DFT results

## NH4(Cl2)2Cl [I-42m]
optB86b-vdW results
volume: 19.2 Å³ per atom

## La2ZnO2S2 [P42/nmc]
r2SCAN results
volume: 19.3 Å³ per atom

## Cu2SiS3 [Cmc21]
HSE06 results
volume: 17.9 Å³ per atom

## VTcO6 [P1]
r2SCAN results
volume: 13.2 Å³ per atom

## RaPdH2 [P4/mbm]
r2SCAN results
volume: 17.7 Å³ per atom

## MgIn2Te [P4/mmm]
r2SCAN+rVV10 results
volume: 26.8 Å³ per atom

## Ta5Sb4 [I4/m]
r2SCAN results
volume: 21.1 Å³ per atom
lab value: volume = 20.62 Å³/atom (293 K, diffraction)

## IrReAs2Te2 [P-1]
r2SCAN+rVV10 results
volume: 20.2 Å³ per atom

## RbAu5 [P6/mmm]
r2SCAN results
volume: 22.0 Å³ per atom
lab value: volume = 21.30 Å³/atom (diffraction)

## TlTaCl6 [R-3]
r2SCAN+rVV10 results
volume: 26.1 Å³ per atom

## NaLiSi2C4 [P3m1]
r2SCAN results
volume: 16.6 Å³ per atom

## ScNbSnB2 [P3m1]
r2SCAN results
volume: 14.1 Å³ per atom

## SrHgS2 [R-3m]
HSE06 results
volume: 34.2 Å³ per atom

## MgO [Fm-3m]
HSE06 results
volume: 9.3 Å³ per atom
lab value: volume = 9.34 Å³/atom (diffraction)

## LiNiO2 [C2/m]
r2SCAN+U results
volume: 8.4 Å³ per atom

## CdAlSiAs3 [C2221]
r2SCAN+rVV10 results
volume: 23.3 Å³ per atom

## Sr2CrSbO6 [C2/m]
r2SCAN+U results
volume: 12.2 Å³ per atom

## Sr2HgAs2 [Pmmn]
r2SCAN+rVV10 results
volume: 28.4 Å³ per atom

## Pb3Ga4O6(PO4)2 [P321]
r2SCAN results
volume: 13.3 Å³ per atom

## Bi2O2BrCl3 [Cm]
r2SCAN results
volume: 22.9 Å³ per atom

## SnNbCl7 [Cm]
r2SCAN+rVV10 results
volume: 27.6 Å³ per atom

## Y4N2S3 [C2/m]
r2SCAN results
volume: 21.2 Å³ per atom

## Ni3InPbS2 [R-3m]
PBEsol results
volume: 16.5 Å³ per atom

## BaBi4Te4 [P-3m1]
r2SCAN+rVV10 results
volume: 36.5 Å³ per atom

## Zn4TeCl6 [F-43m]
r2SCAN+rVV10 results
volume: 31.8 Å³ per atom

## UB2O6 [C2/c]
PBEsol results
volume: 13.1 Å³ per atom
lab value: volume = 12.85 Å³/atom (diffraction)

## Sr3ThN3H [Pm-3m]
HSE06 results
volume: 17.9 Å³ per atom

## HgPdCl6 [P42/m], no spin
r2SCAN+rVV10 results
volume: 23.3 Å³ per atom

## CaMgSn [Pnma]
r2SCAN results
volume: 26.9 Å³ per atom
lab value: volume = 26.68 Å³/atom (diffraction)

## ScMoB4 [Immm]
r2SCAN results
volume: 9.1 Å³ per atom

## ScNi [Cmcm]
r2SCAN results
volume: 15.8 Å³ per atom
lab value: ScNi (Pm-3m): volume = 15.94 Å³/atom (diffraction)

## Tl2PbSiTe4 [I-42m]
r2SCAN+rVV10 results
volume: 33.1 Å³ per atom